DFT results

Calculations on ordered Sn0.5Ge2.5C (Pmm2) with PET-OMat-S (machine-learned potential) yield a volume of 18.6 Å³/atom. With r2SCAN, we obtain for K2PbBr6 (I4/m) a mean electron effective mass of 0.44 m_e. With r2SCAN, we obtain for NiPt3S4 (Fmmm) (remark: doubtful: the gap is so narrow that the bands may be crossed or inverted) a calculated band gap of 0.03 eV. With rigid-ion Morse (force field), we obtain for MgZn2O3 (I-4m2) ((110) in-plane biaxial strain of -1%) an energy relative to the unstrained cell of 0.573 meV/atom and a mean in-plane stress, positive in tension of -0.793 GPa. Calculations on SnAt2 (R-3m) with LDA yield a volume of 40.8 Å³/atom. Calculations on NaRuBiSbO6 (R3) with r2SCAN yield a net magnetic moment of 0.10 μB/atom. With TM, we obtain for HfNbCGe (P-3m1) a density of states within about 0.2 eV of the Fermi level of 0.375 states/eV per atom. Calculations on lutetium orthotantalate (LuTaO4) (Cmc2_1) ([001] axis strained uniaxially by +2%) with r2SCAN yield a hole mass (harmonic mean over directions) of 1.927 m_e, an energy relative to the unstrained cell of 3.356 meV/atom and a uniaxial stress, positive in tension of 4.432 GPa. Calculations on C14H10Al2Cl4O4 (P-1) with r2SCAN+D4 yield a volume of 13.1 Å³/atom. When it is measured, the volume is 13.42 Å³/atom (100 K, diffraction). With r2SCAN+D3(BJ), we obtain for C10H18Br2N4S2Sn (P-1) (remark: doubtful) a mean electron effective mass of 2.65 m_e. With PBEsol, we obtain for AgInSb (I4mm) a volume of 22.7 Å³/atom. With HSE06+D3(BJ), we obtain for InSbS (C2/m) a mean electron effective mass of 0.18 m_e. Calculations on In4Ga2P3As3 (P3m1) with HSE06 yield a calculated band gap of 0.77 eV. With SevenNet-0 (machine-learned potential), we obtain for Ce2SnO (P4/nmm) a volume of 24.2 Å³/atom. Calculations on In4NAsP2 (P3m1) with r2SCAN yield a volume of 23.7 Å³/atom. With HISS, we obtain for Mg4Sc6HfZr (I4/mmm) ((001) in-plane biaxial strain of -1%) a calculated band gap of 0.00 eV. Calculations on TaFeIrNi (Pmmm) with r2SCAN yield a lowest optical phonon at the zone centre (negative if imaginary) of 132.3 cm⁻¹. With WC, we obtain for ordered TiSi0.75Ge0.25 (P2/m) (ε = +4.5% along [100], all other strain components zero) a density of states within about 0.2 eV of the Fermi level of 0.626 states/eV per atom, an energy relative to the unstrained cell of 14.92 meV/atom and a uniaxial stress, positive in tension of 6.446 GPa. Calculations on C40H60N2O6 (P-1) (at a pressure of 1 GPa) with r2SCAN+D3(BJ) (remark: without LO-TO splitting) yield a highest zone-center phonon frequency of 3247 cm-1. With MS2, we obtain for HfCo2NiSi5 (P3m1) (+1.6% uniaxial strain along [0001]) a density of states within about 0.2 eV of the Fermi level of 0.366 states/eV per atom. Calculations on Hf3MoSe6 (R-3) with PBEsol yield a volume of 20.9 Å³/atom. With r2SCAN, we obtain for In5Ga2PSb6 (R3m) ((0001) in-plane biaxial strain of -1%) an energy relative to the unstrained cell of 2.147 meV/atom and a mean in-plane stress, positive in tension of -1.052 GPa. With r2SCAN, we obtain for TiRuCoAl (Pmmm) a volume of 13.0 Å³/atom. With HISS, we obtain for ordered Mg0.25Zn0.75Po (P-43m) a bulk modulus of 41 GPa.